DFT results

Calculations on Ti2HfVN4 (space group R3m) with mBEEF yield a V/N of 9.7 Å³/atom.
With EAM (force field), we obtain for tetragonal Au3Mg (space group I4/mmm) (ε_[001] = -1%, uniaxial) a V/N of 17.6 Å³/atom. Experimentally, unstrained Au3Mg (Cmcm) has a volume of 16.92 Å³/atom (diffraction).
With DFT-PBEsol, we obtain for tetragonal ordered PtTe0.5Se0.5 (space group P4/mmm) a V/N of 19.4 Å³/atom.
With DFT (r2SCAN), we obtain for IrCo5Al6 (space group Cmmm) a V/N of 11.7 Å³/atom.
Calculations on cubic CrIr7 (space group Fm-3m) (ε_biax = -1.5% in the (111) plane) with PET-OMat-S (machine-learned potential) yield a V/N of 13.9 Å³/atom.
Calculations on orthorhombic GeSe2 (space group Fdd2) (ε_biax = -1.2% in the (100) plane) with DFT (r2SCAN) yield a V/N of 29.9 Å³/atom.
Calculations on hexagonal Cs2AgAuS2 (space group P-6m2) with HSE12 yield a V/N of 29.4 Å³/atom.
Calculations on orthorhombic TaWCo6 (space group Pmm2) (ε_biax = -2% in the (001) plane) with EAM (force field) yield a V/N of 12.0 Å³/atom.
With r2SCAN+D3(BJ), we obtain for triclinic C8H9BrN2O3 (space group P-1) a V/N of 10.5 Å³/atom. Experimentally, it has a volume of 10.96 Å³/atom (298 K, diffraction).
With DFT-PBEsol, we obtain for trigonal Hf2CN4 (space group P-3m1) (ε_biax = +2% in the (0001) plane) a V/N of 12.4 Å³/atom.
Calculations on hexagonal Cu6AlSn (space group P-6m2) with GAM yield a V/N of 13.9 Å³/atom.
With DFT-PBEsol, we obtain for monoclinic AuNiS2 (space group C2/c) a V/N of 16.6 Å³/atom.
Calculations on orthorhombic ordered In0.4Ga0.6P (space group Imm2) (ε_biax = -1.6% in the (100) plane) with MACE-MPA-0 (machine-learned potential) yield a V/N of 22.7 Å³/atom.
With hybrid DFT (HSE06), we obtain for hexagonal Sn4C2TeSe (space group P-6m2) (under 3 GPa pressure) a V/N of 19.4 Å³/atom.
Calculations on orthorhombic PdAu4 (space group Immm) with SevenNet-l3i5 (machine-learned potential) yield a V/N of 17.5 Å³/atom.
Calculations on orthorhombic B8P6SbAs (space group Amm2) (ε_[001] = -3.6%, uniaxial) with hybrid DFT (HSE06) yield a V/N of 12.2 Å³/atom.
With DFT-PBEsol, we obtain for BaMgIn3 (space group I-4m2) a V/N of 28.3 Å³/atom.
With DFT (r2SCAN), we obtain for trigonal Al4NP2As (space group P3m1) a V/N of 18.3 Å³/atom.
Calculations on AlB2-type CrB2 (space group P6/mmm) with DFT (r2SCAN) yield a V/N of 7.9 Å³/atom. When it is measured, the volume is 7.82 Å³/atom (diffraction).
With WC, we obtain for tetragonal PtCo3Al4 (space group P4/mmm) a V/N of 12.1 Å³/atom.
Calculations on NbAu2 (space group P6/mmm) with hybrid DFT (HSE06) yield a V/N of 17.1 Å³/atom. As measured, it has a volume of 16.69 Å³/atom (diffraction).
Calculations on orthorhombic Ag2SbInSe4 (space group Ama2) with DFT (r2SCAN) yield a V/N of 29.4 Å³/atom.
Calculations on cubic ZnO (space group Pm-3m) with DFT (r2SCAN) yield a V/N of 9.3 Å³/atom. Experiment gives ZnO (P63mc) a volume of 11.90 Å³/atom (298 K, diffraction).
Calculations on orthorhombic In2AlNSb2 (space group F222) with PET-OMAD-S (machine-learned potential) yield a V/N of 21.3 Å³/atom.
With hybrid DFT (HSE06), we obtain for tetragonal In4BiS3 (space group I4/mmm) a V/N of 24.6 Å³/atom.
With PET-MAD-S 1.6+D3(BJ) (machine-learned potential), we obtain for RbCuF6 (space group R-3) a V/N of 14.5 Å³/atom.
Calculations on anticotunnite Li2O (under 12 GPa pressure) with CHGNet 0.3.0 (machine-learned potential) yield a V/N of 7.0 Å³/atom. Measurements on Li2O (Fm-3m) at ambient pressure find a volume of 8.19 Å³/atom (diffraction).
Calculations on monoclinic RhRu4Ni3 (space group P2/m) with DFT (LDA) yield a V/N of 12.2 Å³/atom.
Calculations on orthorhombic CuNi2AuIn2 (space group Cmmm) (ε_[001] = +1.5%, uniaxial) with DFT-PBEsol yield a V/N of 16.9 Å³/atom.
With DFT-PBEsol, we obtain for tetragonal CaC2 (space group I4/mmm) (ε_biax = -2.4% in the (110) plane) a V/N of 14.9 Å³/atom. Experiment gives unstrained CaC2 (P-1) a volume of 16.32 Å³/atom (diffraction).
With DFT (r2SCAN), we obtain for rhombohedral Ta2V2C3 (space group R3m) a V/N of 11.1 Å³/atom.
With vdW-DF3-opt2, we obtain for orthorhombic CS2 (space group Pnma) a V/N of 24.7 Å³/atom.